DFT results

Experiment gives unstrained Fe0.75Pt0.25 (Pm-3m) a saturation moment per atom of 2.15 μB. LDA gives L12 PtFe₃ ((111) plane strained biaxially by -0.5%) a magnetization M of 2.03 μ_B/atom. mBEEF gives NbFeBiSrO₆ (No. 146) ((0001) plane strained biaxially by -1.5%) a magnetization M of 0.40 μ_B/atom. MS0 gives ReNiSn (P-43m) (at 15 GPa) a magnetization M of 0.10 μ_B/atom. In the lab, MnFe2Sn (P63/mmc) shows a saturation moment per atom of 1.468 μB (polycrystal, 10 K). BLYP predicts that MnFe2Sn (P4/mmm) has a magnetization M of 0.29 μ_B/atom. AM05 predicts that Ni₂CoFe (No. 139) has a magnetization M of 1.40 μ_B/atom. rSCAN gives NaBaVF6 (P312) (-0.5% biaxial strain in the (0001) plane) a magnetization M of 0.22 μ_B/atom. PBEsol+SOC gives MoCo3B2 (P6/mmm) (on the lattice of NbCo3B2) (remark: doubtful) a magnetization M of 0.00 μ_B/atom. Experiment gives Co (P63/mmc) a saturation moment per atom of 1.7 μB (bulk). HSE06 predicts that Co (Pm-3n) (remark: doubtful: the run may have ended in a false, metastable or unconverged electronic or spin state) has a magnetization M of 2.01 μ_B/atom. PBEsol predicts that CoB₂O₄ (No. 15) (two-up, two-down spin sequence) has a magnetization M of 0.00 μ_B/atom. HISS predicts that Mn4Bi3 (C2/m) has a magnetization M of 2.31 μ_B/atom. LDA gives RuFeO₄ (No. 109) (fixed FeSbO₄ cell) a magnetization M of 0.00 μ_B/atom. PBEsol gives Cs3RbIr2Cl2Br10 (Pmm2) (at 2 GPa) (remark: doubtful: the smearing may have much effect on the result) a magnetization M of 0.10 μ_B/atom.